{"compound": "HgZnSeTe", "space_group": "P3m1, no. 156", "method": "SevenNet-l3i5 (machine-learned potential)", "formation energy from the elements [eV/atom]": -0.32}
{"compound": "Ga2AlN3", "space_group": "P3m1, no. 156", "system": "P3m1-ordered, unlike-pair fraction 17%", "method": "DFT (PBEsol)", "formation energy from the elements [eV/atom]": -0.92}
{"compound": "Rb3VO3F2", "space_group": "Fmm2, no. 42", "method": "PBE+U", "formation energy from the elements [eV/atom]": -2.62}
{"compound": "K2TaNbO6", "space_group": "P4/mmm, no. 123", "method": "DFT (PBE)", "formation energy from the elements [eV/atom]": -2.61}
{"compound": "FeTe2", "space_group": "P-3m1, no. 164", "method": "SevenNet-0 (machine-learned potential)", "remark": "not the ground state; doubtful: it includes the strain energy of another functional's geometry", "formation energy from the elements [eV/atom]": -0.12, "experiment": "FeTe2 (ε, Pnnm): formation enthalpy = -17.3 kcal/mol (298 K)"}
{"compound": "AgAuBi2", "space_group": "Immm, no. 71", "method": "MACE-MPA-0 (machine-learned potential)", "formation energy from the elements [eV/atom]": 0.05}
{"compound": "SnHg4SeTe4", "space_group": "R3m, no. 160", "method": "PET-OMAD-S (machine-learned potential)", "formation energy from the elements [eV/atom]": -0.13}
{"compound": "TiMoSe2", "space_group": "P-3m1", "method": "DFT (PBE)", "formation energy from the elements [eV/atom]": -0.52}
{"compound": "RbC8", "space_group": "P6/mmm, no. 191", "method": "PET-MAD-S 1.6 (machine-learned potential)", "formation energy from the elements [eV/atom]": -0.14, "experiment": "RbC8 (Fddd): formation enthalpy = -11.6 kcal/mol, or -0.0559 eV/atom (298 K)"}
{"compound": "SnSi3CGe3", "space_group": "Pmm2, no. 25", "method": "r2SCAN meta-GGA", "formation energy from the elements [eV/atom]": 0.26}
{"compound": "SnSi6C7", "space_group": "R3m", "method": "DFT (PBEsol)", "formation energy from the elements [eV/atom]": -0.04}
{"compound": "SrCoB3O7", "space_group": "Cmme, no. 67", "method": "PBE+U", "formation energy from the elements [eV/atom]": -2.69}
{"compound": "Co2NiAl", "space_group": "C2/m, no. 12", "method": "DFT (PBEsol)", "formation energy from the elements [eV/atom]": -0.21}
{"compound": "GdNiSb", "space_group": "F-43m", "method": "PET-OMat-S (machine-learned potential)", "formation energy from the elements [eV/atom]": -0.88}
{"compound": "Sc2TaNbO8", "space_group": "P1, no. 1", "method": "DFT (PBEsol)", "formation energy from the elements [eV/atom]": -3.21}
{"compound": "In4Se3", "space_group": "R-3m, no. 166", "method": "PW91", "remark": "doubtful: it includes the strain energy of another functional's geometry", "formation energy from the elements [eV/atom]": -0.44}
{"compound": "RbV4O8", "space_group": "Cm, no. 8", "method": "PBE+U", "formation energy from the elements [eV/atom]": -2.49}
{"compound": "ZrSnS4", "space_group": "P-3m1, no. 164", "method": "PET-OMat-S (machine-learned potential)", "remark": "doubtful: it includes the strain energy of another functional's geometry", "formation energy from the elements [eV/atom]": -0.96}
{"compound": "Cs3BiSbI9", "space_group": "P3m1", "method": "PET-OMat-S (machine-learned potential)", "formation energy from the elements [eV/atom]": -1.07}
{"compound": "AgCuSn", "space_group": "P3m1, no. 156", "method": "MACE-MPA-0 (machine-learned potential)", "formation energy from the elements [eV/atom]": 0.16}
{"compound": "KNbO3", "space_group": "Pm-3m, no. 221", "method": "SevenNet-l3i5 (machine-learned potential)", "formation energy from the elements [eV/atom]": -2.44, "experiment": "KNbO3 (orthorhombic perovskite, Amm2): formation enthalpy = -1336 kJ/mol (powder, 298 K, oxide melt solution calorimetry with thermochemical cycle)"}
{"compound": "Bi2MnFeO6", "space_group": "R3, no. 146", "method": "DFT-LDA", "remark": "doubtful: it includes the strain energy of another functional's geometry", "formation energy from the elements [eV/atom]": -1.62}
{"compound": "Ti3Ta2Al11", "space_group": "P4mm, no. 99", "method": "r2SCAN meta-GGA", "remark": "doubtful: it includes the strain energy of another functional's geometry", "formation energy from the elements [eV/atom]": -0.40}
{"compound": "NiAg3", "space_group": "Pnnm", "method": "PET-OMat-S (machine-learned potential)", "formation energy from the elements [eV/atom]": 0.17}